Calculated properties

Cd4STe3 in #215 by PET-OMat-S (machine-learned potential) → volume 34 Å³ per atom
Pb2S2SeSn2Te in #12 by r2SCAN (remark: doubtful: the cells may differ in a second way, such as a distortion that only some of them made, so their differences needn't come from the stated change) → volume 29 Å³ per atom
Y2Ge2O7 in C2/m by PBEsol → volume 14 Å³ per atom; vs experimental value: Y2Ge2O7 (P43212): volume 13.01 Å³/atom (295 K, diffraction)
Br2Na4O in #139 by LDA → volume 20 Å³ per atom; vs experimental value: volume 21.77 Å³/atom (diffraction)
intermetallic TaTi3Nb10Pd2 in #47 by PBEsol → volume 17 Å³ per atom
At3Sb in #148 by LDA → volume 41 Å³ per atom
TaSe2 in Cm by r2SCAN+D3(BJ) → volume 22 Å³ per atom; vs experimental value: TaSe2 (P63/mmc): volume 21.58 Å³/atom (diffraction)
intermetallic Mo3IrPt2 in #10 by r2SCAN → volume 15 Å³ per atom
MgAl2S2Se2 in P1 by HSE06 → volume 24 Å³ per atom
Ta5Nb4Pt in P4/mmm by PET-OMat-S (machine-learned potential) → volume 18 Å³ per atom
lanthanum copper cobalt phosphide (LaCuCoP2) in #119 by PBEsol → volume 15 Å³ per atom
Ge2O5Sr in #2 by PBEsol → volume 12 Å³ per atom
ceria (CeO2) in Fm-3m by r2SCAN+SOC → volume 13 Å³ per atom; vs experimental value: volume 13.19 Å³/atom (295 K, diffraction)
intermetallic NiInSn in #216 by HSE06 → volume 19 Å³ per atom
Hf3Co2Si3 in Cmcm by SOGGA → volume 15 Å³ per atom
intermetallic Mo3Ni in #223 by PET-OMat-S (machine-learned potential) → volume 15 Å³ per atom
rubidium calcium antimonide (RbCaSb) in #129 by PET-OMAD-S (machine-learned potential) → volume 40 Å³ per atom
O2Si in #182 by r2SCAN-L → volume 16 Å³ per atom; vs experimental value: O2Si (P3221): volume 12.57 Å³/atom (diffraction)
Pb3SeTe2 in Pmmn by HSE06 → volume 33 Å³ per atom
hafnium zirconium tantalum telluride (HfZrTaTe6) in #8 by r2SCAN+D3(BJ) → volume 30 Å³ per atom
EuCuGa2 in Cmcm by MACE-MPA-0 (machine-learned potential) → volume 20 Å³ per atom
Al2Ca3Ir6Nb3Zn in #22 by r2SCAN → volume 19 Å³ per atom
yttrium tin nitride (Y2SnN) in #166 by r2SCAN → volume 21 Å³ per atom
intermetallic La3IrAu in #63 by PBEsol → volume 29 Å³ per atom